Computed values

Formula & Symmetry & System & Functional & Remark & V/N [Å3/atom] & measured \\
\hline
AlGa$_{2}$N$_{3}$ & No. 156 & biaxial ε$_{∥}$ = -1%, (0001) plane & MACE-MPA-0 (machine-learned potential) & - & 11.2 & - \\
SnSi$_{3}$O$_{8}$ & No. 65 & -1.2% uniaxial deformation along [100] & PET-MAD-S 1.6 (machine-learned potential) & - & 8.7 & - \\
Al$_{3}$N$_{2}$P & No. 156 & - & DFT (PBE) & - & 13.6 & - \\
Cu$_{3}$AuO$_{2}$ & No. 166 & - & SevenNet-l3i5 (machine-learned potential) & - & 14.0 & - \\
Al$_{3}$SbP$_{2}$ & No. 9 & - & DFT (PBE) & - & 23.6 & - \\
Al$_{2}$GaInN$_{4}$ & No. 187 & 8 GPa & DFT (PBEsol) & - & 11.1 & - \\
TlCr$_{2}$ & No. 139 & - & SevenNet-l3i5 (machine-learned potential) & - & 13.5 & - \\
wurtzite AlN & P63mc & - & DFT-LDA & - & 10.1 & volume 10.43 Å³/atom (diffraction) \\
InAlN2 & Cm & -0.75% uniaxial strain along [010] & PET-OMat-S (machine-learned potential) & - & 13.1 & - \\
SnBi$_{2}$MgO$_{6}$ & No. 8 & 7.5 GPa & PET-MAD-S 1.6 (machine-learned potential) & - & 12.9 & - \\
Co$_{3}$TaLi$_{4}$O$_{8}$ & No. 166 & -3% uniaxial deformation along [0001] & CHGNet 0.3.0+D3(BJ) (machine-learned potential) & - & 9.0 & - \\
half-Heusler FeNiSb & - & - & DFT-LDA & not the ground state & 15.6 & - \\
NbTiSr$_{2}$O$_{6}$ & No. 123 & +1% uniaxial deformation along [100] & DFT (PBE) & - & 12.9 & - \\
VSe$_{2}$ & No. 58 & - & DFT (PBE) & - & 19.5 & - \\
MnP-type NiSi & No. 62 & - & GFN1-xTB (tight binding) & doubtful: it relaxed to a cell whose proportions differ from the given one's by over 8% & 13.9 & volume 12.10 Å³/atom (diffraction) \\
Zn2SnGeO6 & R3 & +2.4% biaxial strain in the (0001) plane & optB88-vdW & - & 11.4 & - \\
Mo$_{3}$Ta & No. 65 & - & SevenNet-l3i5 (machine-learned potential) & - & 16.4 & - \\
ZrHfO$_{4}$ & No. 7 & 4.5 GPa & DFT (PBE) & - & 11.6 & - \\
TlCuMnN2 & P-4m2 & - & PET-OMat-S (machine-learned potential) & - & 16.2 & - \\
ZrHfZn$_{2}$O$_{6}$ & No. 225 & - & DFT (PBE) & - & 13.8 & - \\
RuSrO$_{3}$ & No. 74 & - & MACE-MPA-0 (machine-learned potential) & - & 12.6 & RuSrO3 (Pnma): volume 12.08 Å³/atom (diffraction) \\
CuCo2Ni & Pmm2 & - & EAM (force field) & - & 11.3 & - \\
VMoN2 & R-3m & - & MACE-MPA-0 (machine-learned potential) & - & 9.4 & - \\
β-AlPt & - & - & DFT (PBE) & - & 14.7 & - \\
Ru$_{2}$Mg$_{3}$ & No. 213 & biaxial ε$_{∥}$ = -1%, (001) plane & PET-OMAD-S (machine-learned potential) & - & 16.2 & unstrained Ru2Mg3 (P4132): volume 16.63 Å³/atom (diffraction) \\
TiSi$_{2}$O$_{6}$ & No. 21 & 3 GPa & r²SCAN+D3(BJ)-ATM & - & 15.1 & - \\
orthorhombic perovskite ZnNaF$_{3}$ & - & - & DFT (r2SCAN) & - & 11.5 & volume 11.72 Å³/atom (293 K, diffraction) \\
TiZrPb$_{2}$O$_{6}$ & No. 107 & biaxial ε$_{∥}$ = -1.5%, (001) plane & DFT (PBEsol) & - & 13.3 & - \\
W$_{2}$TeMoO$_{12}$ & No. 47 & 3 GPa & DFT (PBEsol) & - & 13.5 & - \\
double perovskite Ba$_{2}$MgTeO$_{6}$ & - & - & DFT (PBE) & - & 13.8 & - \\
B2 MgAg & Pm-3m & - & SevenNet-0 (machine-learned potential) & - & 18.6 & volume 17.64 Å³/atom (diffraction) \\
Cd$_{2}$CaSb$_{2}$ & No. 164 & - & PET-OMAD-S (machine-learned potential) & - & 27.8 & volume 28.44 Å³/atom (diffraction) \\